When Ba2 O9 Si3 Sr1 (R-3m) is calculated with DFT (r2SCAN), the ΔE$_f$ is -3.04 eV atom⁻¹.
When Si4 Ta3 Ti2 (P2$_1$/c) is calculated with DFT (PBEsol), the ΔE$_f$ is -0.72 eV atom⁻¹.
When Fe3 Sc1 (R-3m) is calculated with hybrid DFT (HSE06), the ΔE$_f$ is -0.05 eV atom⁻¹.
We ran hybrid DFT (HSE06) on Al3 As2 Ga1 P2 (P3m1) and found that its ΔE$_f$ is -0.62 eV atom⁻¹.
We ran MACE-MPA-0 (machine-learned potential) on Al3 In3 N7 Sc1 (Cm) and found that its ΔE$_f$ is -0.78 eV atom⁻¹.
We ran DFT (PBEsol) on YZrN2 (P4/mmm) and found that its ΔE$_f$ is -1.87 eV atom⁻¹.
When Br2 Pb3 S2 (C2/m) is calculated with DFT (LDA) (remark: doubtful: it includes the strain energy of another functional's geometry), the ΔE$_f$ is -0.79 eV atom⁻¹.
When ordered GaSe$_{0.75}$S$_{0.25}$ (P-6m2) is calculated with DFT (r2SCAN) (remark: doubtful: it includes the strain energy of another functional's geometry), the ΔE$_f$ is -0.70 eV atom⁻¹.
We ran DFT (PBEsol) on Ga2SiSe (I-42d) and found that its ΔE$_f$ is -0.22 eV atom⁻¹.
When Cd3 Pb1 S2 Se2 (Cm) is calculated with hybrid DFT (HSE06), the ΔE$_f$ is -0.66 eV atom⁻¹.
We ran vdW-DF-C09 on C1 Si1 Sn14 (I-42m) (remark: doubtful: it includes the strain energy of another functional's geometry) and found that its ΔE$_f$ is 0.23 eV atom⁻¹.
When Ag4 Se5 Sn2 (R-3m) is calculated with DFT (r2SCAN), the ΔE$_f$ is -0.17 eV atom⁻¹.
We ran r2SCAN+D3(BJ) on Ag1 Hf1 Ta1 (P4/nmm) and found that its ΔE$_f$ is -0.05 eV atom⁻¹.
We ran PET-OMAD-S (machine-learned potential) on Cu2HgSnSe2Te2 (C2) and found that its ΔE$_f$ is -0.18 eV atom⁻¹.
We ran DFT (r2SCAN) on BaSrCu2O4 (P-1) (remark: doubtful: it includes the strain energy of another functional's geometry) and found that its ΔE$_f$ is -1.90 eV atom⁻¹.
When CeTiGe (P4/nmm) is calculated with DFT (r2SCAN) (remark: doubtful: it includes the strain energy of another functional's geometry), the ΔE$_f$ is -0.66 eV atom⁻¹.
When Au6 Cu5 Ni1 (Immm) is calculated with hybrid DFT (HSE06) (remark: doubtful: it includes the strain energy of another functional's geometry), the ΔE$_f$ is -0.04 eV atom⁻¹.
We ran BLYP on Al6 Co2 Ni3 Ru1 (Pmm2) (remark: doubtful: it includes the strain energy of another functional's geometry) and found that its ΔE$_f$ is -0.62 eV atom⁻¹.
We ran MACE-MPA-0+D3(BJ) (machine-learned potential) on Bi1 O6 Sb1 Y2 (R3) and found that its ΔE$_f$ is -2.59 eV atom⁻¹.
Experiment gives La2 S3 (phase not stated) a formation enthalpy of -292 kcal/mol (298 K). We ran r2SCAN+SOC on La2 S3 (C2/m) (remark: doubtful: it includes the strain energy of another functional's geometry) and found that its ΔE$_f$ is -2.42 eV atom⁻¹.
Experimentally, Ba2SiO4 (Pnma) has a formation enthalpy of -2297 kJ/mol (298 K, calorimetry). We ran DFT (LDA) on orthorhombic Ba$_2$SiO$_4$ (Pnma) (remark: doubtful: it includes the strain energy of another functional's geometry) and found that its ΔE$_f$ is -3.38 eV atom⁻¹.
We ran MACE-MPA-0 (machine-learned potential) on Au4 Li1 Zr1 (F-43m) and found that its ΔE$_f$ is -0.19 eV atom⁻¹.
When As1 Cu2 Sb1 Sr1 (P4/nmm) is calculated with r2SCAN+SOC (remark: doubtful: it includes the strain energy of another functional's geometry), the ΔE$_f$ is -0.56 eV atom⁻¹.
When Pt3 Rh1 Sc3 (R-3) is calculated with hybrid DFT (HSE06) (remark: doubtful: it includes the strain energy of another functional's geometry), the ΔE$_f$ is -1.29 eV atom⁻¹.